Calculated properties

titanium molybdenum boride (TiMo3B4) (space group Pmm2, no. 25); r²SCAN+SOC; density of states within about 0.2 eV of the Fermi level 0.361 states/eV per atom
anti-ThCr2Si2-type La2BiO2, +0.8% biaxial strain parallel to (001); revTPSS; density of states within about 0.2 eV of the Fermi level 0.160 states/eV per atom
hafnium silicide (Hf3Si2) (space group P4/mbm, no. 127); AM05; density of states within about 0.2 eV of the Fermi level 0.706 states/eV per atom
SnCd4Se4Te (space group R3m, no. 160), at the lattice parameters of SnGe4Se4Te; rVV10; density of states within about 0.2 eV of the Fermi level 0.176 states/eV per atom
iron nickel mercury nitride (FeNi2HgN) (space group P4/mmm, no. 123); OFR2; density of states within about 0.2 eV of the Fermi level 0.513 states/eV per atom; spin polarisation near the Fermi level -20.29 %; largest spin moment on one atom 2.382 μB
YInGa (space group P3m1); DFT-HSE06 (remark: doubtful: it relaxed to a cell whose proportions differ from the given one's by over 8%); density of states within about 0.2 eV of the Fermi level 0.313 states/eV per atom; mean Fermi velocity 8.012 10⁵ m/s; shear modulus (Hill average) 32.28 GPa; Young's modulus (Hill average) 80.99 GPa; elastic constant C11 141.3 GPa; elastic constant C12 32.90 GPa
intermetallic BaAl (space group Cmcm, no. 63); DFT (LDA); density of states within about 0.2 eV of the Fermi level 1.185 states/eV per atom; mean Fermi velocity 2.755 10⁵ m/s
strontium iridium germanide (SrIrGe3) (space group I4mm, no. 107); DFT-HSE06; density of states within about 0.2 eV of the Fermi level 0.273 states/eV per atom
intermetallic MgPtPd2 (space group P4/mmm, no. 123); HSE12s; density of states within about 0.2 eV of the Fermi level 0.587 states/eV per atom; mean Fermi velocity 5.375 10⁵ m/s; shear modulus (Hill average) 49.27 GPa; Young's modulus (Hill average) 133.6 GPa; elastic constant C11 190.2 GPa; elastic constant C12 128.9 GPa
barium ruthenium silver carbide (Ba2RuAgC) (space group P4/mmm, no. 123); SOGGA (remark: doubtful); density of states within about 0.2 eV of the Fermi level 0.599 states/eV per atom
D019 Fe3Sn, under uniaxial strain of +1% in the [1-100] direction; WC; density of states within about 0.2 eV of the Fermi level 0.653 states/eV per atom; spin polarisation near the Fermi level -2.67 %; largest spin moment on one atom 2.373 μB [experiment: unstrained Fe3Sn (P63/mmc): ordered moment 2.27 μB (single crystal, for Fe, 2 K, SQUID saturation magnetisation per Fe)]
strontium manganese oxide (Sr2MnO3) (space group Immm, no. 71), under uniaxial strain of -0.5% in the [010] direction; DFT-HSE06; density of states within about 0.2 eV of the Fermi level 0.080 states/eV per atom; spin polarisation near the Fermi level -4.80 %; energy relative to the unstrained cell 0.256 meV/atom; uniaxial stress, positive in tension -1.048 GPa